Computed values

crystal	space group	system	expt.	theory	remark	result
LaAlSc2O6	P4/mmm, tetragonal	-	-	PBEsol	-	heat of formation -2.59 eV atom⁻¹
ordered In0.25Ga0.75Se0.75S0.25	P3m1, trigonal	-	-	PBE+D3(BJ)	doubtful	⟨ε∞⟩ 8.023; n_avg (long-wavelength limit, mean over directions) 2.832
CoRuCu4	P4/mmm, tetragonal	-	-	SevenNet-0 (machine-learned potential)	doubtful: it relaxed to a cell whose proportions differ from the given one's by over 8%; without LO-TO splitting	top zone-centre optical mode 269 1/cm
Li2LaSn	Fm-3m, cubic	-	-	MACE-MPA-0 (machine-learned potential)	-	Voigt–Reuss–Hill shear modulus 36.60 GPa; Hill-averaged Young's modulus 89.04 GPa; elastic stiffness constant C11 109.2 GPa; elastic stiffness constant C12 23.81 GPa; elastic stiffness constant C44 33.01 GPa; Hill-averaged Poisson ratio 0.216
wurtzite AlAs	-	-	AlAs (F-43m): volume 22.67 Å³/atom (diffraction)	PBE	-	mean atomic volume 23.6 Å3/atom
Sr2PbTi3O9	P4/mmm, tetragonal	-	-	HSE06	-	theoretical band-gap energy 3.23 eV
hexagonal LaCl3	P6_3/m, hexagonal	-	static permittivity 9.56 (hexagonal, single crystal, along c, 82 K, IR reststrahlen reflection fit)	PBEsol	-	static dielectric constant 9.1
In2AlNAs2	I-4m2, tetragonal	-	-	PBE	doubtful	Voigt–Reuss–Hill shear modulus 32.96 GPa; Hill-averaged Young's modulus 85.60 GPa; elastic stiffness constant C11 121.7 GPa; elastic stiffness constant C12 39.23 GPa; elastic stiffness constant C13 54.49 GPa; elastic stiffness constant C33 98.36 GPa
cubic CsI	-	-	band gap 6.1 eV (CsCl type, mostly low-temperature values)	MS2	-	theoretical direct band gap 4.683 eV
SnPtS4	P2/m	-	-	GW (G0W0@PBE)	-	theoretical band-gap energy 1.52 eV
RhCo	P-6m2, hexagonal	+2.4% (10-10) biaxial strain, out-of-plane dimension fixed	-	PBEsol	-	magnetic moment 1.25 μ_B/atom
Sr2MgB2Se6	C2/m, monoclinic	-	-	PBE	doubtful: it includes the strain energy of another functional's geometry	heat of formation -0.93 eV atom⁻¹
HfO2	P3_121, trigonal	-	-	PBEsol	-	CBM effective mass 0.62 m0
SnO	-	sheet, +2% biaxial strain in its plane	-	PBE	-	strain energy 5.478 meV per atom; avg. in-plane σ2D (tension > 0) 1.352 N/m
Ge11Si	Cm	-	-	PBEsol	-	heat of formation 0.01 eV atom⁻¹
CuPt-type In0.5Ga0.5As	-	-	-	PET-OMAD-S (machine-learned potential)	-	bulk elastic modulus 57 GPa